Computed values

crystal	space group	system	functional	remark	result	observed
CuTi4Si4	C2/m	-	DFT (r2SCAN)	-	lattice parameter a 9.220 Å; lattice parameter b 3.621 Å; c-axis lattice parameter 8.317 Å	-
RbCsBr2F2	I4mm	-	SevenNet-l3i5+D3(BJ) (machine-learned potential)	-	mean atomic volume 29.3 Å³ per atom	-
TaCrN	P31m	(10-10) surface, 17.5 Å film	DFT (LDA)	-	E_vac − EF 3.93 eV	-
CoFe4(010)	Fmmm	thickness t = 4.0 Å	optB88-vdW	-	magnetic moment per atom 2.42 μB per atom	-
In5N2As2Sb	R3m	(11-20) surface, 4.0 Å film	hybrid DFT (HSE06)	-	calculated smallest direct gap 2.048 eV	-
RuRhGa2	P4/mmm	Au substituting for Rh, 1 in 8	r2SCAN+SOC	doubtful: it includes the strain energy of another functional's geometry	substitution energy 1.25 eV	-
Zn6Mg2S7Se	Cm	neutral vacancy on the Mg sublattice (site 2 of 2), 32-atom simulation cell	r2SCAN+rVV10	doubtful: the moment doesn't fit the electron count, so bands are partly filled on this k-mesh	total spin moment ms of the cell 1.851 Bohr magnetons; maximum site-projected spin moment 0.387 Bohr magnetons	-
Li2Nb2Se3S	P3m1	-	MACE-MPA-0 (machine-learned potential)	-	single-crystal elastic constant C44 37.20 GPa; ν (Hill average) 0.225; speed of sound (longitudinal, polycrystalline) 4.887 km s⁻¹; polycrystalline transverse sound velocity 2.910 km s⁻¹; Debye temperature from elastic constants 367.0 K	-
Cu2CdGeS4	I-42m	(100) surface, 10.9 Å film	SG4	doubtful: it includes the strain energy of another functional's geometry	surface energy σ 0.76 J/m^2	-
MoNb2Ta2Se10	R3m	neutral vacancy on the Ta sublattice (site 2 of 2), 45-atom simulation cell	SOGGA	-	electronic DOS in a window of about ±0.4 eV centered on the Fermi energy 0.571 states/eV per atom	-
HfZr2S4Se2	P-3m1	neutral Se vacancy, 63-atom cell	DFT (LDA)	doubtful: the moment doesn't fit the electron count, so bands are partly filled on this k-mesh	total spin moment ms of the cell 0.666 Bohr magnetons; maximum site-projected spin moment 0.059 Bohr magnetons	-
C14 Laves phase Re2U	-	-	mBEEF	-	electronic DOS in a window of about ±0.4 eV centered on the Fermi energy 1.691 states/eV per atom	-
Hg4AuAg3S4	P-1	-	DFT (r2SCAN)	-	polycrystalline shear modulus in the Voigt-Reuss-Hill approximation 6.01 GPa; Hill Young's modulus EH 16.83 GPa; ν (Hill average) 0.400; speed of sound (longitudinal, polycrystalline) 2.092 km s⁻¹; polycrystalline transverse sound velocity 0.853 km s⁻¹; Debye temperature from elastic constants 99.22 K	-
Sc2SiBr2	C2/m	-	r2SCAN+D3(BJ)	-	electronic DOS in a window of about ±0.4 eV centered on the Fermi energy 0.192 states/eV per atom	-
RhRu5Ta6(100)	C2/m	thickness t = 18.7 Å	DFT-PBEsol	-	electronic DOS in a window of about ±0.2 eV centered on the Fermi energy 0.778 states/eV per atom	-
NbTi2	-	slab cut parallel to the (001) plane, ≈13 Å thick, Ti → Ta substitution at the outermost Ti sites	DFT (r2SCAN)	-	E_vac − EF 3.58 eV	-
ZrCu4Zn	F-43m	-	r2SCAN+rVV10	-	electronic DOS in a window of about ±0.4 eV centered on the Fermi energy 0.325 states/eV per atom	-
AlB3N2P2	Cm	2D sheet, 1 ML	HSE12	-	calculated Eg 3.03 eV	-
Fe5Co3Pt2	P4/mmm	-	DFT-PBEsol	-	single-crystal elastic constant C13 192.6 GPa; single-crystal elastic constant C33 289.3 GPa; single-crystal elastic constant C44 131.5 GPa; maximum site-projected spin moment 3.006 Bohr magnetons; ν (Hill average) 0.311; speed of sound (longitudinal, polycrystalline) 5.403 km s⁻¹	-
In4As3Sb	Pmm2	Pb substituting for In (next to 4 As), 1 in 16	DFT (r2SCAN)	-	lattice parameter a 4.421 Å; lattice parameter b 8.853 Å; c-axis lattice parameter 6.245 Å; average distance from the impurity site to the 4 nearest atoms 2.811 Å; relative variation of the volume per atom 1.337 %	-
Hf2CS	R3m	N substituting for S, 6.25% N	DFT-PBEsol	-	electronic DOS in a window of about ±0.4 eV centered on the Fermi energy 0.120 states/eV per atom	-
Cd4MnS4Se	I-4	P substituting for S, 8.33% P	revTPSS	-	calculated maximum gap around the Fermi energy 0.444 eV; calculated gap between the highest occupied and lowest unoccupied levels 0.000 eV	-
SnCu3	I4/mmm	neutral vacancy on the Cu sublattice (site 1 of 2), 32-atom simulation cell	DFT (r2SCAN)	-	mean outward displacement of first-shell atoms from the defect site -0.001 Å; greatest distance moved by any host atom 0.055 Å	-
AgAlSSe	I212121	Ga substituting for Al, 1 in 8	vdW-DF-cx	doubtful: it includes the strain energy of another functional's geometry	substitution energy 0.91 eV	-
MgZn3O4	Cmcm	(110) surface, 11.0 Å film	HSE12s	-	conduction band minimum below the vacuum level 3.10 eV	-
Sr2Pt6BP	R-3m	neutral Sr vacancy, 30-atom cell, from the pure elements	DFT-PBEsol	-	defect formation enthalpy ΔHf 4.06 eV	-
HgCdTe2	P3m1	Au atom occupying a Hg lattice site (site 2 of 2), substituted fraction x = 1/8	WC	doubtful: it includes the strain energy of another functional's geometry	substitution energy 1.20 eV	-
CuPd2Mg6(11-20)	P-3m1	thickness t = 9.1 Å	optB88-vdW	doubtful: it includes the strain energy of another functional's geometry	surface energy σ 0.88 J/m^2	-
hexagonal Ta2N	P-31m	Cr atom occupying a Ta lattice site, substituted fraction x = 1/18	hybrid DFT (HSE06)	-	electronic DOS in a window of about ±0.4 eV centered on the Fermi energy 0.279 states/eV per atom; spin polarization around the Fermi energy 13.42 %; total spin moment ms of the cell 2.238 Bohr magnetons; maximum site-projected spin moment 2.641 Bohr magnetons	-
AlPt5	P-62m	-	DFT-PBEsol	-	bulk elastic modulus 258 GPa	-
Ga5N2P3	Imm2	-	DFT-PBEsol	-	mean atomic volume 16.2 Å³ per atom	-
NbSrNO2	Ima2	As atom occupying a N lattice site, substituted fraction x = 1/6	hybrid DFT (HSE06)	-	calculated maximum gap around the Fermi energy 1.405 eV; calculated gap between the highest occupied and lowest unoccupied levels 1.405 eV	undoped NbSrNO2 (alloy, I4/mcm): band gap = 1.9 eV (optical absorption edge)